DFT (PBE) gives rhombohedral CuAlO$_{2}$ (space group R3m) a unit-cell parameter a of 3.127 Å, a unit-cell edge length c of 16.28 Å, a ρ$_{calc}$ of 4.427 g/cm3, an average distance from each atom to its closest neighbor of 1.837 Å and a minimum pair distance r$_{min}$ around Cu sites of 2.021 Å. Experimentally, CuAlO2 (rhombohedral, R-3m) has a density of 5.104 g/cm³ (X-ray).
DFT (PBEsol) gives alpha-CsSO$_{2}$F (space group Pnma) (-1% (001) biaxial strain) a unit-cell parameter a of 8.778 Å, a cell length b of 6.256 Å, a unit-cell edge length c of 7.893 Å, a ρ$_{calc}$ of 3.310 g/cm3, an average distance from each atom to its closest neighbor of 1.852 Å and a minimum first-shell distance around F of 1.753 Å. In the lab, CsSO2F (Pnma) shows a = 7.91, b = 6.661, c = 7.989 Å (powder, on the paper's own axes).
PBE+D3(BJ) predicts that monoclinic ordered HfSe$_{0.75}$S$_{1.25}$ (space group Cm) (Cm configuration, 58% heteroatomic pairs) has a unit-cell parameter a of 12.62 Å, a cell length b of 7.291 Å, a unit-cell edge length c of 5.902 Å, a ρ$_{calc}$ of 6.794 g/cm3, an average distance from each atom to its closest neighbor of 2.570 Å and a lattice parameter β (conventional cell) of 90.62 °.
r2SCAN meta-GGA gives trigonal Au$_{5}$CuSn$_{6}$ (space group P$\bar{3}$m1) (-0.8% (0001) biaxial strain) a unit-cell parameter a of 4.291 Å, a unit-cell edge length c of 16.53 Å, a ρ$_{calc}$ of 11.09 g/cm3, an average distance from each atom to its closest neighbor of 2.765 Å, a minimum first-shell distance around Au of 2.595 Å and a first-shell Au bond distance (max.) of 2.863 Å.
rev-vdW-DF2 gives 1T-PtS2 (space group P-3m1) (-1.2% biaxial strain in the (0001) plane) a unit-cell parameter a of 3.544 Å, a unit-cell edge length c of 5.014 Å, a ρ$_{calc}$ of 7.893 g/cm3, an average distance from each atom to its closest neighbor of 2.395 Å, a minimum first-shell distance around Pt of 2.395 Å and a first-shell Pt bond distance (max.) of 2.395 Å. Measurements on unstrained PtS2 (CdI2 type (C6), P-3m1) find a = 3.54, c = 5.02 Å. Measurements on unstrained PtS2 (P-3m1) find a density of 7.66 g/cm³ (298 K).
DFT (PBE) predicts that OII-HfO$_{2}$ (pressurized to 3 GPa) has a unit-cell parameter a of 5.539 Å, a cell length b of 3.312 Å, a unit-cell edge length c of 6.474 Å, a ρ$_{calc}$ of 11.77 g/cm3, an average distance from each atom to its closest neighbor of 2.139 Å and a minimum first-shell distance around O of 2.129 Å. Measurements on HfO2 (phase not stated) at ambient pressure find a density of 10.2 g/cm³.
r2SCAN meta-GGA gives BaTiF6 (space group P2/m) a unit-cell parameter a of 4.561 Å, a cell length b of 3.594 Å, a unit-cell edge length c of 7.402 Å, a ρ$_{calc}$ of 4.097 g/cm3, an average distance from each atom to its closest neighbor of 2.085 Å and a lattice parameter β (conventional cell) of 92.13 °.
DFT (PBE) gives GaAl3O6 (space group Cm) (+1% biaxial strain in the (100) plane) a unit-cell parameter a of 11.98 Å, a cell length b of 3.014 Å, a unit-cell edge length c of 5.779 Å, a ρ$_{calc}$ of 4.047 g/cm3, an average distance from each atom to its closest neighbor of 1.818 Å and a minimum first-shell distance around Ga of 1.962 Å.